## InP (P42/mnm)
r2SCAN+D3(BJ) results
mean atomic volume: 26.8 Å³ per atom
observed: InP (F-43m): volume 25.27 Å³/atom (diffraction)

## Mg2HgZnSe4 (I-42m), Be substituting for Mg, 1 in 8
evGW@r2SCAN results
theoretical largest energy gap near the Fermi level: 2.429 eV
theoretical electronic gap between occupied and empty levels: 2.429 eV

## ordered Cd0.75Hg0.25Se0.25S0.75 (Amm2)
PBEsol+D3 results
remark: doubtful: it includes the strain energy of another functional's geometry
formation enthalpy: -0.53 eV/atom

## PdNi2P(0 0 1) slab (Cmcm), 13.0 Å thick film
HSE06 results
density of electronic states g(E) within roughly 0.2 eV on either side of the Fermi level: 0.341 states/eV per atom

## ordered In0.125Ga0.625Al0.25As (R3m), lead-for-aluminum substitution (site 1 of 2), 1-in-6 replacement
mBEEF results
remark: doubtful: it includes the strain energy of another functional's geometry
ΔE_sub: 2.27 eV

## Ca6Zn5Sn(0 0 1) slab (Immm), 7.7 Å thick film
r2SCAN+D3(BJ) results
work function φ: 3.18 eV

## CdZn6S7 (C2), neutral copper interstitial, 28-atom supercell, referenced to the pure elements
MACE-MPA-0 (machine-learned potential) results
formation energy: 1.44 eV

## IrCo9 (P-6m2)
AM05 results
density of electronic states g(E) within roughly 0.4 eV on either side of the Fermi level: 1.077 states/eV per atom
spin polarization ratio near the Fermi energy: -34.18 %
maximum spin magnetic moment on a single atom: 1.612 μB